Simulation summary

When ScTaO4 (Cmc21) (at 10 GPa) is calculated with GGA-PBEsol, the volume is 11.6 Å³ per atom.
We ran GGA-PBE on WTi₂VO₈ (Pmmm) and found that its volume is 10.8 Å³ per atom.
We ran BLYP on NiS (Fm3̄m) ((001) biaxial strain, ε = +0.5%) and found that its volume is 14.4 Å³ per atom. When unstrained NiS (R3m) is measured, the volume is 14.02 Å³/atom (diffraction).
When Pr2Ni3Sn6 (I4mm) is calculated with GGA-PBE, the energy of formation is -0.45 eV per atom.
When TaWMo2Se8 (P3m1) (+2% biaxial strain in the (0001) plane) is calculated with PBE+D3(BJ), the volume is 20.8 Å³ per atom.
We ran rigid-ion Morse (force field) on Ba2ZrSnO6 (P4/mmm) (+1% uniaxial strain along [110]) and found that its energy relative to the unstrained cell is 1.155 meV/atom and its uniaxial stress, positive in tension is 2.529 GPa.
When HfTiSiGe (Pm) is calculated with MACE-MPA-0 (machine-learned potential), the shear modulus (Hill average) is 83.13 GPa and the Young's modulus (Hill average) is 207.6 GPa.
When RbKRhF6 (F-43m) (+1.5% uniaxial strain along [001]) is calculated with GGA-PBEsol, the volume is 16.6 Å³ per atom.
We ran PET-OMat-S (machine-learned potential) on MnFePtNi (Pmmm) and found that its lowest optical phonon at the zone centre (negative if imaginary) is 130.2 cm⁻¹.
We ran GGA-PBEsol on Fe₂PtNi₂ (Cm) ((001) in-plane biaxial strain of +3%, no out-of-plane cell relaxation) and found that its mean distance to the nearest neighbour is 2.513 Å, its shortest distance from Ni to its first shell of neighbours is 2.472 Å and its longest distance from Ni to its first shell of neighbours is 2.682 Å.
We ran GGA-PBE on TiNb₃Co₄ (P4/mmm) ((001) biaxial strain, ε = -2%) and found that its strain normal to the (001) plane is 2.525 %.
We ran GGA-PBEsol on Al2TaNbO8 (P2) and found that its mean distance from the Al site to its 6 nearest neighbours is 1.917 Å.
When SnGeTiSiO₈ (Imm2) is calculated with GGA-PBEsol, the density is 5.510 g/cm³, the mean distance to the nearest neighbour is 1.856 Å, the lattice constant a is 6.358 Å, the lattice constant b is 6.419 Å, the lattice constant c is 5.838 Å and the mean distance from the Ti site to its 6 nearest neighbours is 1.955 Å.
We ran MACE-MPA-0 (machine-learned potential) on CoRuSn₄ (P4/mmm) and found that its lowest optical phonon at the zone centre (negative if imaginary) is 63.50 cm⁻¹.
We ran PET-MAD-S 1.6 (machine-learned potential) on Ga₂AlAs₃ (P3m1) ((0001) biaxial strain, ε = -1.2%) and found that its volume is 22.4 Å³ per atom.
We ran GW (G0W0 from PBE) on h-BN (P63/mmc) and found that its calculated band gap is 5.09 eV. When BN (P63/mmc) is measured, the band gap is 6.5 eV (hexagonal, approximate).
When a sheet of MoTe2 (-2.4% biaxial strain in its plane) is calculated with PET-OMat-S (machine-learned potential), the lowest optical phonon at the zone centre (negative if imaginary) is 115.2 cm⁻¹.
When NbZrSi₂O₈ (I4̄) is calculated with GGA-PBE, the volume is 9.8 Å³ per atom.
When Sr₂AlFeO₆ (P4/mmm) is calculated with r²SCAN (remark: doubtful: it includes the strain energy of another functional's geometry), the energy of formation is -2.60 eV per atom.
When 1T-RhTe2 (P-3m1) is calculated with RPBE, the volume is 26.2 Å³ per atom. Experiment gives RhTe2 (Pa-3) a volume of 22.27 Å³/atom (diffraction).
When PtFeCo3Ni3 (P4mm) is calculated with r²SCAN, the net moment is 1.38 μB per atom.
When MoSTe (R3m) ((0001) biaxial strain, ε = -3%) is calculated with PBE0, the calculated band gap is 1.55 eV.
We ran GGA-PBEsol on LiInTe₂ (R3m) (remark: doubtful) and found that its lattice constant c is 21.70 Å.
When Mg₂CdZn₂Se₅ (R3m) is calculated with PBE+D3, the calculated band gap is 1.12 eV.